monoclinic Ge2Si (#12)
functional: PBE
energy of formation: 0.01 eV/atom

rhombohedral CoAl intermetallic (#166), ε_biax = -1% in the (0001) plane
functional: r2SCAN+rVV10
net moment: 0.84 μB/atom

tetragonal hafnium telluride (Hf5Te4) (#87)
functional: r2SCAN
energy of formation: -0.72 eV/atom

monoclinic TaW5Mo2 intermetallic (#6), ε_biax = -2% in the (010) plane
functional: EAM (force field)
energy relative to the unstrained cell: 21.26 meV/atom
mean in-plane stress, positive in tension: -10.99 GPa

rhombohedral magnesium cadmium mercury selenide (Mg2Cd2HgSe5) (#160)
functional: PBEsol
mean electron mass: 0.06 m_e

Ti4VN5 (R-3m)
functional: GFN1-xTB (tight binding)
volume: 8.6 Å³/atom

B1 AlN, +1% uniaxial deformation along [111]
functional: PBE+D3
lowest optical phonon at the zone centre (negative if imaginary): 450.8 cm⁻¹

tetragonal yttrium indium gallium nitride (YInGa2N4) (#82)
functional: PBE0@PBE
calculated smallest direct gap: 3.201 eV

trigonal platinum sulfide (PtS2) (#164)
functional: r2SCAN+rVV10
remark: doubtful: it relaxed to a cell whose proportions differ from the given one's by over 8%
volume: 18.7 Å³/atom
observed: volume 18.26 Å³/atom (diffraction)

tetragonal potassium scandium ruthenium oxide (KScRu2O6) (#123)
functional: PBE
remark: without LO-TO splitting
top optical phonon: 807 cm-1

trigonal Mg2Pb4S5Se (#156), with the lattice vectors of Mg2Hg4S5Se
functional: PBE
mean electron mass: 0.91 m_e

cubic perovskite SrZrO3
functional: LDA
remark: doubtful
hole mass (harmonic mean over directions): 1.191 m_e

tetragonal Th2N2Se (#139), with the lattice vectors of Th2N2Te
functional: PBEsol
remark: without LO-TO splitting
top optical phonon: 535 cm-1

Sn3SiC2 (P3m1)
functional: r2SCAN+rVV10
lattice constant a: 3.251 Å
lattice constant c: 12.29 Å
density: 6.027 g/cm³
mean distance to the nearest neighbour: 2.124 Å
shortest distance from C to its first shell of neighbours: 1.485 Å
longest distance from C to its first shell of neighbours: 1.485 Å

monoclinic ordered Si0.125Ge0.875 (#8), ε_biax = -2% in the (010) plane
functional: r2SCAN
lattice constant a: 14.52 Å
lattice constant b: 4.007 Å
lattice constant c: 6.741 Å
density: 5.128 g/cm³
mean distance to the nearest neighbour: 2.398 Å
shortest distance from Ge to its first shell of neighbours: 2.374 Å

trigonal BeCd3Se2Te2 (#156)
functional: PBE
remark: without LO-TO splitting
top optical phonon: 460 cm-1